{"formula": "chalcopyrite copper aluminum diselenide", "measured": "band gap 2.65 eV", "xc": "N12-SX", "calculated max. energy gap near EF [eV]": 2.344, "calculated energy separation between the highest filled and lowest empty states [eV]": 2.344}
{"formula": "Rb2Mn3S4", "sg": "Ibam, no. 72", "case": "neutral manganese vacancy defect (site 2 of 2), supercell size: 36 atoms", "xc": "HSE", "remark": "not the ground state", "calculated max. energy gap near EF [eV]": 2.153, "total magnetization of the cell [Bohr magnetons]": 53, "maximum spin magnetic moment on a single atom [Bohr magnetons]": 4.444}
{"formula": "Al8As7Sb", "sg": "Cm, no. 8", "xc": "HSE", "calculated max. energy gap near EF [eV]": 1.710, "calculated energy separation between the highest filled and lowest empty states [eV]": 1.710}
{"formula": "YSc6InN8", "sg": "R3m", "case": "neutral In-on-Sc antisite (site 3 of 6), 48-atom cell", "xc": "HSE12", "calculated max. energy gap near EF [eV]": 1.797, "calculated energy separation between the highest filled and lowest empty states [eV]": 1.797}
{"formula": "TiO2-II", "sg": "Pbcn", "case": "Gd substituting for Ti, 1 in 8", "measured": "TiO2 (Pbcn): band gap 3.18 eV (powder, nanostructure, valence-loss EELS and UV-VIS diffuse reflectance)", "xc": "TASK", "calculated max. energy gap near EF [eV]": 3.153, "calculated energy separation between the highest filled and lowest empty states [eV]": 0.000}
{"formula": "BaUSi2O8", "sg": "Cmcm, no. 63", "case": "neutral interstitial silicon, supercell size: 24 atoms", "xc": "DD-r2SCANH", "remark": "doubtful", "calculated max. energy gap near EF [eV]": 2.935, "total magnetization of the cell [Bohr magnetons]": 2}
{"formula": "Ga3AlAs2Sb2", "sg": "C2", "case": "neutral Ga-on-Al antisite, 32-atom cell", "xc": "DD-RSH-CAM", "calculated max. energy gap near EF [eV]": 1.200, "calculated energy separation between the highest filled and lowest empty states [eV]": 1.200}
{"formula": "Cd3HgZn2Te6", "sg": "Pm, no. 6", "xc": "HSE", "calculated max. energy gap near EF [eV]": 1.258, "calculated energy separation between the highest filled and lowest empty states [eV]": 1.258}
{"formula": "LiH2AsOF6", "sg": "Imma, no. 74", "case": "neutral hydrogen vacancy defect, supercell size: 44 atoms", "xc": "HSE", "remark": "doubtful", "calculated max. energy gap near EF [eV]": 4.243}
{"formula": "CASN", "sg": "P21, no. 4", "case": "neutral helium interstitial defect, supercell size: 36 atoms", "measured": "undoped CaAlSiN3 (orthorhombic, Cmc21): band gap 4.91 eV", "xc": "evGW0@PBEsol", "calculated max. energy gap near EF [eV]": 5.424, "calculated energy separation between the highest filled and lowest empty states [eV]": 5.424}
{"formula": "Cu2ZnSiS2Te2", "sg": "Fmm2, no. 42", "xc": "EV93", "calculated max. energy gap near EF [eV]": 0.448, "calculated energy separation between the highest filled and lowest empty states [eV]": 0.448}
{"formula": "ScBi2SbSe6", "case": "selenium-site arsenic (site 2 of 6) in a sheet, site fraction 1/24", "xc": "HISS", "calculated max. energy gap near EF [eV]": 1.126, "total magnetization of the cell [Bohr magnetons]": 1, "maximum spin magnetic moment on a single atom [Bohr magnetons]": 0.234}
{"formula": "In3GaP4", "sg": "Pm, no. 6", "case": "gallium-site ruthenium, site fraction 1/4", "measured": "In0.75Ga0.25P (P63mc): band gap 1.6 eV (nanostructure, 10 K, photoluminescence assigned to band-to-band emission)", "xc": "DD-r2SCANH", "calculated max. energy gap near EF [eV]": 0.475, "calculated energy separation between the highest filled and lowest empty states [eV]": 0.475, "total magnetization of the cell [Bohr magnetons]": 1, "maximum spin magnetic moment on a single atom [Bohr magnetons]": 0.456}
{"formula": "Rb2HfClBr5", "sg": "I4mm", "case": "S substituting for Br (5-fold site), 1 in 20", "xc": "DD-PBE0", "calculated max. energy gap near EF [eV]": 3.711, "calculated energy separation between the highest filled and lowest empty states [eV]": 3.711, "total magnetization of the cell [Bohr magnetons]": 1, "maximum spin magnetic moment on a single atom [Bohr magnetons]": 0.614}
{"formula": "Nb2Co2GaSb", "sg": "I-42d", "case": "Hf substituting for Nb, 1 in 8", "xc": "HSE", "calculated max. energy gap near EF [eV]": 1.174, "calculated energy separation between the highest filled and lowest empty states [eV]": 0.000}
{"formula": "alpha-zinc orthovanadate", "case": "vanadium-site tellurium, site fraction 1/4", "measured": "undoped Zn3V2O8 (Cmce): band gap 2.96 eV (powder, UV-vis absorption edge with integrating sphere)", "xc": "r²SCAN", "remark": "doubtful", "calculated max. energy gap near EF [eV]": 1.246}
{"formula": "In6AlSb7", "sg": "I-4m2", "case": "neutral In vacancy (site 2 of 3), 28-atom cell", "xc": "HSE", "calculated max. energy gap near EF [eV]": 0.369, "calculated energy separation between the highest filled and lowest empty states [eV]": 0.000}
{"formula": "KRhSe2", "sg": "R3m", "case": "Mn substituting for Rh, 14.3% Mn", "xc": "r²SCAN", "calculated max. energy gap near EF [eV]": 0.641, "calculated energy separation between the highest filled and lowest empty states [eV]": 0.000}
{"formula": "Ag2ZnI4", "sg": "Pmn21", "xc": "GGA-PBEsol", "calculated max. energy gap near EF [eV]": 1.980, "calculated energy separation between the highest filled and lowest empty states [eV]": 1.980}
{"formula": "MnCl2Br2", "sg": "P-1, no. 2", "case": "neutral manganese vacancy defect, supercell size: 30 atoms", "xc": "r2SCAN+rVV10", "calculated max. energy gap near EF [eV]": 0.458, "calculated energy separation between the highest filled and lowest empty states [eV]": 0.458}
{"formula": "Ba2HfTe4", "sg": "P21/m, no. 11", "case": "hafnium-site scandium, site fraction 1/4", "xc": "r2SCAN+rVV10", "calculated max. energy gap near EF [eV]": 1.262, "calculated energy separation between the highest filled and lowest empty states [eV]": 0.000}
{"formula": "InAlB2N4", "sg": "Pm", "case": "neutral Al-on-In antisite, 32-atom cell", "xc": "TASK", "calculated max. energy gap near EF [eV]": 3.543, "calculated energy separation between the highest filled and lowest empty states [eV]": 3.543}
{"formula": "SrPbSn2O6", "sg": "Imm2, no. 44", "xc": "mBJ", "calculated max. energy gap near EF [eV]": 2.495, "calculated energy separation between the highest filled and lowest empty states [eV]": 2.495}
{"formula": "kesterite copper zinc germanium sulfide", "case": "zinc-site silicon, site fraction 1/5", "measured": "undoped Cu2ZnGeS4 (I-4): band gap 2.11 eV (10 K, optical transmission)", "xc": "LDA", "remark": "doubtful", "calculated max. energy gap near EF [eV]": 0.287}
{"formula": "In2Al3N5", "sg": "C2", "xc": "LC-ωPBE", "calculated max. energy gap near EF [eV]": 8.490, "calculated energy separation between the highest filled and lowest empty states [eV]": 8.490}
{"formula": "Al6P3AsSb2", "sg": "P3m1, no. 156", "case": "neutral phosphorus antisite on the aluminum site (site 1 of 6), supercell size: 48 atoms", "xc": "B1WC", "calculated max. energy gap near EF [eV]": 0.782, "calculated energy separation between the highest filled and lowest empty states [eV]": 0.782}
{"formula": "In3PAs2", "sg": "P63mc, no. 186", "case": "neutral arsenic vacancy defect (site 1 of 2), supercell size: 36 atoms", "measured": "undoped In3PAs2 (alloy, F-43m): band gap 0.7 eV (0 K, transmission edge and photoluminescence)", "xc": "r²SCAN", "calculated max. energy gap near EF [eV]": 0.257, "calculated energy separation between the highest filled and lowest empty states [eV]": 0.000}
{"formula": "zinc blende magnesium selenide", "case": "magnesium-site rhodium, site fraction 1/27", "measured": "undoped MgSe (zinc blende, F-43m): band gap 4.05 eV (300 K)", "xc": "optPBE-vdW", "calculated max. energy gap near EF [eV]": 0.811, "calculated energy separation between the highest filled and lowest empty states [eV]": 0.619}
{"formula": "SnPt2S4Se2", "sg": "P3m1, no. 156", "case": "neutral selenium antisite on the tin site, supercell size: 36 atoms", "xc": "HSE06+D3", "calculated max. energy gap near EF [eV]": 1.262, "calculated energy separation between the highest filled and lowest empty states [eV]": 1.262}
{"formula": "Mg3Cd2Zn3Se8", "sg": "Pm, no. 6", "case": "zinc-site aluminum (site 2 of 3), site fraction 1/6", "xc": "HSE", "calculated max. energy gap near EF [eV]": 2.029, "calculated energy separation between the highest filled and lowest empty states [eV]": 0.000}
{"formula": "CuIn5S4Se4", "sg": "P-42m", "case": "neutral S-on-Se antisite, 28-atom cell", "measured": "CuIn5S4Se4 (phase not stated): band gap 1.3 eV (film, spray pyrolysis)", "xc": "GGA-PBEsol", "calculated max. energy gap near EF [eV]": 0.317, "calculated energy separation between the highest filled and lowest empty states [eV]": 0.317}
{"formula": "CrVO4-type PVO4", "sg": "Cmcm, no. 63", "case": "neutral vanadium vacancy defect, supercell size: 36 atoms", "xc": "HSEsol", "remark": "not the ground state; doubtful", "calculated max. energy gap near EF [eV]": 1.972}